r2SCAN+rVV10 run on Hf3PtSe8 (P-3m1, trigonal) (remark: doubtful: it includes the strain energy of another functional's geometry) finished: ΔEf = -1.28 eV/atom
DD-RSH-CAM run on In2ZrCl6 (P-3m1), on the lattice of In2TiCl6 finished: theoretical bandgap energy = 3.96 eV
optB88-vdW run on CCl4 (Cmc21, orthorhombic) finished: theoretical smallest valence-to-conduction band gap at the same k-point = 3.757 eV
rMS-RPBEl run on WP (I41md, tetragonal) finished: electronic density of states near the Fermi level (within about 0.2 eV) = 0.524 states/eV per atom, avg. Fermi velocity vF = 4.905 10⁵ m/s
rVV10 run on C7H5Cl2NO2 (P-1, triclinic) finished: frequency of the lowest Γ-point optical mode (negative values denote imaginary frequencies) = 35.50 1/cm
LDA run on BaMg2Ge2 (I4/mmm, tetragonal) finished: average volume per atom = 23.5 Å^3/atom [experiment: volume 24.71 Å³/atom (diffraction)]
LDA run on Fe2S3 (P-31c) (remark: doubtful: it includes the strain energy of another functional's geometry) finished: E − E(C2/m) = -169.1 meV/atom
HSE06 run on Ga2Al4P3As3 (P3m1, trigonal) finished: theoretical smallest valence-to-conduction band gap at the same k-point = 2.222 eV
LDA run on BaPdAuGa (R3m, rhombohedral) finished: average volume per atom = 23.1 Å^3/atom
LDA run on Os2Fe4GaSn (Amm2, orthorhombic), +2.4% (010) biaxial strain finished: net magnetic moment μ = 1.18 μB per atom
SevenNet-l3i5 (machine-learned potential) run on Cr2W5 (C2/m, monoclinic), +2.4% (010) biaxial strain finished: E_strain = 8.815 meV/atom, mean in-plane stress σ∥ (positive = tensile) = 4.004 GPa
PET-OMat-S (machine-learned potential) run on Ca8Ni3Pb (Pm, monoclinic) finished: ΔEf = -0.15 eV/atom
rev-vdW-DF2 run on ZrSn3Se8 (P-3m1, trigonal), [11-20]–[0001] shear strain: +1.12% finished: theoretical bandgap energy = 0.00 eV
r2SCAN run on CuGaSeS (P-4, tetragonal) finished: hole conductivity effective mass (directional harmonic mean) = 0.377 m_0
r2SCAN run on Zr2PtNi (P21/m, monoclinic) finished: average volume per atom = 17.9 Å^3/atom
PBEsol run on NbCo4Pt (F-43m, cubic) finished: a-axis length = 6.602 angstrom, volumetric mass density = 12.09 g cm⁻³, average distance from each atom to its closest neighbor = 2.460 angstrom, minimum distance from Co to its nearest neighbors = 2.322 angstrom, maximum first-shell Co–neighbour separation r_max = 2.347 angstrom